At the PBE level, TiVCo2Si2 (Pmc2_1, No. 26) shows an electronic density of states near the Fermi level (within about 0.4 eV) of 0.785 states/eV per atom.
According to GFN1-xTB (tight binding), a nanosheet of titanium diselenide (under an in-plane biaxial strain of +1.2%) has an E_strain of 1.316 meV per atom and a mean in-plane stress (σ_xx + σ_yy)/2 (negative in compression) of 0.453 N/m.
At the revPBE+D3(BJ) level, AgSbCl2I2 (P3m1, No. 156) shows an electronic density of states near the Fermi level (within about 0.2 eV) of 0.474 states/eV per atom.
At the PBE+D3(BJ) level, TiSeTe (Pm, No. 6) (constrained to the MoSeTe lattice) shows a mean nearest-neighbour distance of 2.581 angstrom and an average distance from the Ti site to its 8 nearest neighbors of 2.814 angstrom.
According to PBE0, Sn2GeSi (R3m, No. 160) has a calculated minimum direct band gap of 0.778 eV.
At the LDA level, lanthanum hexaboride (Pm-3m, No. 221) shows a lowest q = 0 optical phonon frequency ν_opt (minus sign if imaginary) of 189.1 cm-1.
According to PBEsol, Sn2Sb2Te5 (P-1) (P-1 order with 50% unlike pairs) has an energy per atom referenced to the Cm atomic arrangement of -0.442 meV per atom.
At the LDA level, nickel (Cmcm, No. 63) shows a calculated energy gap of 0.00 eV. Experiment gives Ni (Fm-3m) a band gap of 0 eV (a metal, no gap).
According to PBEsol, BaCaTi2O6 (Imm2, No. 44) (+1% (001) biaxial strain) has a maximum first-shell O–neighbour separation r_max of 1.991 angstrom and a strain along the (001) plane normal of -0.680 %.
According to PBEsol, LaSc (P4/mmm, No. 123) (+2% (001) biaxial strain, out-of-plane dimension fixed) (remark: without LO-TO splitting) has a highest optical phonon frequency at Γ of 159 cm-1.
At the PBEsol level, 4H-zinc selenide (P6_3mc, No. 186) (+1.2% (0001) biaxial strain) (remark: without LO-TO splitting) shows a highest optical phonon frequency at Γ of 234 cm-1. In the lab, unstrained ZnSe (zinc blende, F-43m) shows a highest zone-centre phonon of 205 cm⁻¹ (powder, 300 K, Raman scattering).
At the PBE level, a sheet of BiInSe3 shows an E_vac − E_VBM of 5.77 eV.
According to LDA+U, HZO (R-3m, No. 166) (constrained to the HfTiO4 lattice) has a directional harmonic mean hole mass ⟨1/m_h*⟩⁻¹ of 0.699 m0.
At the PBE+D3(BJ) level, PbHgS2 (R3m, No. 160) shows a mass density of 8.384 g/cm^3, a mean nearest-neighbour distance of 2.807 angstrom, a lattice constant a of 3.965 angstrom, a c lattice constant of 20.59 angstrom and an average distance from the S site to its 3 nearest neighbors of 2.770 angstrom.
At the PBEsol level, BiTe3 (R3m) shows an enthalpy of formation of 0.03 eV per atom.
According to r2SCAN, Ga2Al2SiO8 (Cm, No. 8) (+0.75% (001) biaxial strain) has a directional harmonic mean hole mass ⟨1/m_h*⟩⁻¹ of 3.639 m0, an E_strain of 1.243 meV per atom and a ⟨σ_∥⟩ (tension positive) of 2.928 GPa.
According to PBEsol, HgCd4Te5 (I-4, No. 82) has a volume per atom of 34.0 Å^3/atom.
According to PBE, Ta3VO10 (Amm2) has an enthalpy of formation of -2.65 eV per atom.
At the PBEsol level, IrCu (P-6m2, No. 187) (+1.5% (0001) biaxial strain) (remark: without LO-TO splitting) shows a highest optical phonon frequency at Γ of 250 cm-1.
According to RPBE, Cr2NCl (P3m1) (remark: doubtful) has an electronic density of states near the Fermi level (within about 0.2 eV) of 1.246 states/eV per atom and a ⟨v_F⟩ of 1.071 10⁵ m/s.
According to SevenNet-l3i5 (machine-learned potential), Ni2GaBi (Pmn2_1, No. 31) (uniaxial strain ∥ [001]: +0.75%) has an E_strain of 0.163 meV per atom and a σ (uniaxial, tension positive) of 0.421 GPa.
According to optB88-vdW, WMoS2Se2 (P-6m2, No. 187) has an enthalpy of formation of -0.79 eV per atom.
At the PBEsol level, Ag2YTe2F (Cmmm, No. 65) shows an enthalpy of formation of -1.11 eV per atom.
At the HSE06 level, MgCdSn2O4 (P4mm, No. 99) shows a calculated energy gap of 1.72 eV.
According to PBEsol, Ga2Al4As3Sb3 (Cm) (+0.75% biaxial strain in the (100) plane) has an E_strain of 0.794 meV per atom and a ⟨σ_∥⟩ (tension positive) of 0.680 GPa.
At the PBE level, Cu2InAlO4 (P-3m1, No. 164) (-1.6% (0001) biaxial strain) (remark: doubtful) shows a directional harmonic mean hole mass ⟨1/m_h*⟩⁻¹ of 3.425 m0.
At the PET-OMat-S (machine-learned potential) level, 6R-CaGe2 (R-3m) shows an elastic tensor component C44 of 37.32 GPa, a Poisson's ratio (Hill) of 0.210, a longitudinal sound velocity v_l (polycrystalline) of 4.730 km s⁻¹, a speed of sound (shear waves, polycrystal) of 2.866 km s⁻¹ and an elastic-constant Debye temperature T_D of 326.7 K.
According to PBEsol, NbNi4 (I4/m) has a lowest q = 0 optical phonon frequency ν_opt (minus sign if imaginary) of 184.3 cm-1.
According to LDA, VGeSi (Fdd2, No. 43) (+1.5% [100] uniaxial strain, lateral dimensions fixed) has an electronic density of states near the Fermi level (within about 0.2 eV) of 0.642 states/eV per atom.
At the PBE+D3(BJ) level, NiAs-type barium oxide (P6_3/mmc, No. 194) (-1% (0001) biaxial strain) shows a volume per atom of 20.4 Å^3/atom.
According to PBE, β-cristobalite silica (Fd-3m, No. 227) (uniaxial strain ∥ [001]: +2.4%) has an E_strain of 2.455 meV per atom and a σ (uniaxial, tension positive) of 1.907 GPa.
According to SevenNet-0 (machine-learned potential), Ti2RuIrO8 (Cmm2, No. 35) (remark: without LO-TO splitting) has a highest optical phonon frequency at Γ of 697 cm-1.